Calculated properties

HSE06 gives Al2NP (Pmn21) (at 3 GPa) a theoretical Eg of 1.10 eV.
PET-OMat-S (machine-learned potential) predicts that GaInAs₂ (#160) has a volume per atom of 26.8 Å³ per atom.
PET-OMat-S (machine-learned potential) predicts that diamond (C) (-1% uniaxial strain along [110]) has a volume per atom of 5.7 Å³ per atom. Measurements on unstrained C (Fd-3m) find a volume of 5.67 Å³/atom (diffraction).
WC gives thortveitite-type Sc2Ge2O7 (C2/m) (remark: doubtful: it includes the strain energy of another functional's geometry) a formation enthalpy of -2.57 eV per atom.
PBEsol predicts that ZrScP (#129) (on the lattice of ScTiP) has a 300 K lattice-scattering resistivity in the basal plane of 30.89 μΩ-cm, a ρc (phonon-limited, 300 K) of 46.59 μΩ-cm, a total EPC strength λ of 0.419 and an average distance an electron travels between collisions at 300 K of 4.408 nm.
PBEsol gives LaCuMg (#189) a volume per atom of 23.8 Å³ per atom.
HSE06 predicts that wolframite-type MoNiO₄ (+2.4% uniaxial strain along [100]) (remark: not the ground state) has a theoretical Eg of 3.17 eV. In the lab, unstrained MoNiO4 (P2/c) shows a band gap of 1.7 eV (polycrystal, 295 K, optical reflectance edge).
PBEsol gives Al₂Ag₃Cd₃ (#189) a volume per atom of 19.0 Å³ per atom.